First-principles data

[r2SCAN] ilmenite-type CuVO3 (R-3): net spin moment = 0.00 μB per atom
[r2SCAN+rVV10] B2TeF6 (C2): bulk modulus B = 11 GPa
[r2SCAN] CsRbLiPO4 (Pnma): shear modulus μ = 15 GPa, modulus of elasticity = 39 GPa
[HSE06] HgCdTe2 (R3m): theoretical band gap = 0.59 eV
[HSE06] BaLaInHfO6 (Pc): theoretical minimum direct band gap = 5.97 eV
[r2SCAN+rVV10] La3Cu3As4 (I-43d): average volume per atom = 20.7 Å^3/atom
[HSE06] K3LuH6 (P2_1/c): net spin moment = 0.00 μB per atom
[r2SCAN] BaCuN (C2/c): average volume per atom = 20.6 Å^3/atom; vs measured: volume 20.67 Å³/atom (diffraction)
[r2SCAN] HfTa2C2 (R-3m), (01-18) facet: E_surf = 2.69 J/m^2
[r2SCAN] GaTi2GeTe2 (P-4m2): net spin moment = 0.00 μB per atom
[HSE06] Ga4Al2O9 (P-3c1): smallest HSE06 direct gap between the first and second conduction bands near the band edge (up to 5 eV) = 1.17 eV
[r2SCAN] MgZrRh2 (Fm-3m), (110) facet: work function = 4.16 eV